Calculations on cubic NbIrTiAl (F-43m, No. 216) with PET-OMat-S (machine-learned potential) (remark: not the ground state) yield a ΔHf of -0.45 eV/atom. With GLLB-SC, we obtain for MgZnGe2As4 (I-4) a CBM effective mass of 0.06 m₀. With HSE06, we obtain for monoclinic Sr3CoO6 (C2/m, No. 12) a max. atomic spin moment ms of 2.106 Bohr magnetons. Calculations on rhombohedral V6Nb (R-3, No. 148) with MACE-MPA-0 (machine-learned potential) yield a GH of 23.41 GPa, a Young's modulus (Voigt–Reuss–Hill average) of 67.03 GPa, a stiffness matrix element C11 of 197.5 GPa, a stiffness matrix element C12 of 160.3 GPa, a stiffness matrix element C13 of 144.9 GPa and a stiffness matrix element C33 of 181.2 GPa. With r2SCAN+D3(BJ), we obtain for rhombohedral LaZnPO (R-3m, No. 166) a ΔHf of -2.11 eV/atom. With PET-MAD-S 1.6+D3(BJ) (machine-learned potential), we obtain for magnesium aluminium oxide spinel (Fd-3m, No. 227) ((111)-plane biaxial strain: -1.6%) an atomic volume of 9.1 Å³ per atom. Measurements on unstrained MgAl2O4 (Fd-3m) find a volume of 9.45 Å³/atom (diffraction). With BEEF-vdW, we obtain for orthorhombic Ru3Al5 (Amm2, No. 38) a density of states N(E) averaged over approximately EF ± 0.2 eV of 0.728 states/eV per atom. Calculations on tetragonal B2NP (P-4m2, No. 115) (+2% [001] uniaxial strain) with PET-OMat-S (machine-learned potential) yield an atomic volume of 8.9 Å³ per atom. With r2SCAN, we obtain for monoclinic BeCdZnS3 (Cm, No. 8) a CBM effective mass of 0.24 m₀. With PBEsol, we obtain for Mn2RuSi (F-43m) (remark: doubtful) a calculated energy gap of 0.00 eV. With WC, we obtain for cubic CaLaAgCu (F-43m, No. 216) a density of states N(E) averaged over approximately EF ± 0.2 eV of 0.765 states/eV per atom and an average Fermi velocity of 4.194 10⁵ m/s. With r2SCAN, we obtain for tetragonal Ta3Ti2 (I4/mmm, No. 139) an out-of-plane (c-axis) ρλ product of 7.377 10⁻¹⁶ Ω m². With PBEsol, we obtain for tetragonal Cu3AlS4 (I-42m, No. 121) an atomic volume of 17.5 Å³ per atom. Calculations on tetragonal LuCo2Ge2 (I4/mmm, No. 139) (+3% [001] uniaxial strain) with r2SCAN (remark: doubtful) yield a softest optical mode frequency at q = 0 (negative if unstable) of 98.84 cm-1. Calculations on rhombohedral K2MoBr6 (R-3, No. 148) with TM yield a density of states N(E) averaged over approximately EF ± 0.2 eV of 0.573 states/eV per atom, a DOS spin polarization near EF of 100 % and a max. atomic spin moment ms of 1.722 Bohr magnetons. Calculations on monoclinic Al4Se3S2 (C2/m, No. 12) with BEEF-vdW yield a ΔHf of -0.70 eV/atom. Calculations on monoclinic In2Ga2AlAs2P3 (Cm, No. 8) with MACE-MPA-0+D3(BJ) (machine-learned potential) yield a GH of 34.96 GPa, a Young's modulus (Voigt–Reuss–Hill average) of 91.28 GPa, a frequency of the highest optical mode at Γ in the computed cell of 420.1 cm-1, a formation energy referenced to the Imm2 phases of In2Ga2AlP5 and In2Ga2AlAs5 of -5.397 meV/atom, a VRH Poisson's ratio of 0.305 and a theoretical Vickers hardness (Hv, empirical model) of 5.279 GPa. With PET-OMat-S (machine-learned potential), we obtain for orthorhombic Ti2IrAl5 (C222, No. 21) a bulk elastic modulus of 124 GPa. With EAM (force field), we obtain for monoclinic Fe2Pt2Al (C2/m, No. 12) an atomic volume of 13.3 Å³ per atom. Calculations on orthorhombic Ta2NbVN4 (Pmm2, No. 25) with HSE06 yield a calculated energy gap of 0.00 eV. With HSE06, we obtain for monoclinic Cd2HgSe2S (Cm, No. 8) a calculated energy gap of 1.04 eV. Calculations on LaCu5 (F-43m) with SOGGA yield a VRH Poisson's ratio of 0.358, a polycrystalline longitudinal sound velocity of 4.386 km s⁻¹, a transverse elastic wave velocity in the polycrystal of 2.064 km s⁻¹ and a Debye characteristic temperature from elastic data of 282.7 K. In experiments on LaCu5 (Haucke compound, P6/mmm), the Debye temperature is 258.9 K (polycrystal, calorimetric, low-temperature calorimetry). With r2SCAN, we obtain for tetragonal dipotassium telluride (P4/nmm, No. 129) a softest optical mode frequency at q = 0 (negative if unstable) of 45.76 cm-1. With WC+SOC, we obtain for rhombohedral B2PSb (R3m, No. 160) ((0001)-plane biaxial strain: +3%) a calculated lowest direct band-gap energy E_dir of 0.943 eV. With PBEsol, we obtain for Rb2NaInF6 (I4/m) (+1.2% biaxial strain in the (110) plane) an average high-frequency dielectric constant of 2.178 and a direction-averaged n(0) of 1.476. With rVV10, we obtain for trigonal ZrTiGeS6 (P3m1, No. 156) a bulk elastic modulus of 41 GPa. Calculations on hexagonal tungsten(IV) telluride (P-6m2, No. 187) with rVV10 yield a frequency of the highest optical mode at Γ in the computed cell of 229.0 cm-1. Calculations on rhombohedral V2ZnN (R-3m, No. 166) (using the Ti2ZnN cell parameters) with PBEsol+DMFT yield a calculated energy gap of 0.00 eV. With r2SCAN+rVV10, we obtain for tetragonal In2SnPb (I-4m2, No. 119) (-2% [010] uniaxial strain) a density of states N(E) averaged over approximately EF ± 0.2 eV of 0.505 states/eV per atom, an energy relative to the unstrained structure of 0.880 meV/atom and a uniaxial tensile stress (negative in compression) of -0.459 GPa. With r2SCAN, we obtain for La2IrAg (P4/mmm) a density of states N(E) averaged over approximately EF ± 0.2 eV of 0.698 states/eV per atom and an average Fermi velocity of 5.826 10⁵ m/s. With PET-OMat-S (machine-learned potential), we obtain for trigonal GeSi10C (P3m1, No. 156) an atomic volume of 18.9 Å³ per atom. Calculations on cubic GaAg3 (Pm-3m, No. 221) with PET-MAD-S 1.6 (machine-learned potential) yield a softest optical mode frequency at q = 0 (negative if unstable) of 88.63 cm-1.